Calculated properties

PET-MAD-S 1.6 (machine-learned potential) run on Mg₂CdHf in P4/mmm, no. 123, lattice fixed to that of TiCdMg₂ finished: bulk modulus B = 81 GPa
rVV10 run on Bi₈AuAg in C222, no. 21, lattice fixed to that of AgAuSn₈ (remark: doubtful) finished: D(E) averaged from about 0.2 eV below to about 0.2 eV above EF = 0.458 states/eV per atom
DFT-r2SCAN run on ordered Ba₂SiN₂BrI₀.₅Cl₀.₅ in P1, no. 1, lattice fixed to that of Ba₄C₂N₄Br₂ICl finished: electron effective mass m* = 0.49 m_0
HSE06+D3(BJ) run on C16Cl8N2 in P-1 finished: calculated band gap = 1.9 eV
DFT-r2SCAN run on Sn₂Co₃Ni₆Pd in P-3m1, no. 164 finished: volume per atom = 13 A^3/atom
optB88-vdW run on PtCs₂I₆ in Fm-3m, no. 225, +0.75% equibiaxial strain in (111) finished: volume per atom = 40 A^3/atom [measured: unstrained PtCs2I6 (Fm-3m): volume = 38.59 Å³/atom (diffraction)]
DFT-HSE06 run on Zr3VTa6Si8 in P1 finished: magnetic moment = 0.1 Bohr magnetons per atom
DFT-PBEsol run on GaIn₄CuO₈ in F-43m, no. 216 finished: largest local magnetic moment (spin contribution) = 0.255 μ_B
DFT-PBEsol run on Pb₃BeS₄ in I-42m, no. 121 finished: formation energy from the elements = -0.4 eV/atom
MACE-MPA-0 (machine-learned potential) run on Mn2Co4SiGe in P4/mmm, -1% biaxial strain in the (001) plane finished: volume per atom = 11 A^3/atom
DFT-HSE06 run on Fr₂TeCl₆ in Fm-3m, no. 225 finished: formation energy from the elements = -1.3 eV/atom
r²SCAN+D3(BJ) run on Sb₂STe₂ in P2/m, no. 10, -1% [010] uniaxial strain finished: volume per atom = 30 A^3/atom
MACE-MPA-0 (machine-learned potential) run on PdCoRhV in Pmmm, no. 47 finished: G_Hill = 117.0 GPa, Hill Young's modulus EH = 296.4 GPa, Poisson's ratio from the Hill-averaged bulk and shear moduli = 0.266, longitudinal sound speed in the polycrystalline material = 6.070 km/s, shear sound speed (polycrystalline) = 3.425 km/s, θD from elastic constants = 478.9 K
HSE06+D3(BJ) run on C₁₈H₁₂CuS₁₂ in P-1, no. 2 finished: volume per atom = 12 A^3/atom [measured: volume = 12.90 Å³/atom (293 K, diffraction)]
DFT-HSE06 run on CuIr₅ in P4/mmm, no. 123 finished: D(E) averaged from about 0.2 eV below to about 0.2 eV above EF = 0.689 states/eV per atom
TM run on Co2Cu7Sn3 in P3m1 (remark: doubtful: it includes the strain energy of another functional's geometry) finished: formation energy from the elements = 0.0 eV/atom
DFT-HSE06 run on HgMnTe₂ in R-3m, no. 166, ↑↑↓↓ finished: magnetic moment = 0.0 Bohr magnetons per atom
LAK run on CO₂ in P4₂/mnm, no. 136, P = 4 GPa finished: electron effective mass m* = 0.71 m_0
DFT-PBEsol run on Sr3WO6 in C2/m finished: formation energy from the elements = -2.8 eV/atom
DFT-HSE06 run on KLaSiSe2S2 in P21 finished: calculated band gap = 3.5 eV
AFQMC run on RbIBr2 in R-3m finished: E_coh = 2.240 eV/atom
DFT-PBEsol run on Ni₃Sr₂ in P-3m1, no. 164 finished: bulk modulus B = 40 GPa
DFT-PBEsol run on AuCs₂As in Cmcm, no. 63 finished: shear sound speed (polycrystalline) = 0.978 km/s, θD from elastic constants = 99.86 K
rev-vdW-DF2 run on PbSbF₅ in Cc, no. 9 finished: volume per atom = 16 A^3/atom
DFT-HSE06 run on Zn₃BeMgSe₅ in Imm2, no. 44 finished: calculated band gap = 2.9 eV
DFT-PBEsol run on SnTi₃O₈ in Immm, no. 71 finished: formation energy from the elements = -2.7 eV/atom
DFT-r2SCAN run on UPbBa₂O₆ in Fm-3m, no. 225 finished: volume per atom = 18 A^3/atom
DFT-PBEsol run on Pd4NiAuIn6 in I4/mmm finished: D(E) averaged from about 0.4 eV below to about 0.4 eV above EF = 0.324 states/eV per atom, G_Hill = 28.06 GPa, Hill Young's modulus EH = 78.39 GPa, elastic constant C11 = 177.3 GPa, elastic constant C12 = 83.85 GPa, elastic constant C13 = 117.3 GPa
DFT (LDA) run on PbSnAs₂ in R3m, no. 160, shear strain of +1.2% between the [11-20] and [1-100] directions finished: D(E) averaged from about 0.2 eV below to about 0.2 eV above EF = 0.464 states/eV per atom, Fermi-surface average of vF = 7.770 10⁵ m/s
DFT-PBEsol run on CrCo2B4 in Immm finished: D(E) averaged from about 0.2 eV below to about 0.2 eV above EF = 0.393 states/eV per atom, G_Hill = 186.8 GPa, Hill Young's modulus EH = 469.4 GPa, Poisson's ratio from the Hill-averaged bulk and shear moduli = 0.256, longitudinal sound speed in the polycrystalline material = 9.174 km/s, shear sound speed (polycrystalline) = 5.251 km/s
GFN1-xTB (tight binding) run on TiSe in P-6m2, no. 187 finished: bulk modulus B = 65 GPa
TM run on A15 V₃Ge in Pm-3n, no. 223, +3% [110] uniaxial strain finished: calculated band gap = 0.0 eV [measured: unstrained V3Ge (A15, Pm-3n): band gap = 0 eV (a metal, no gap)]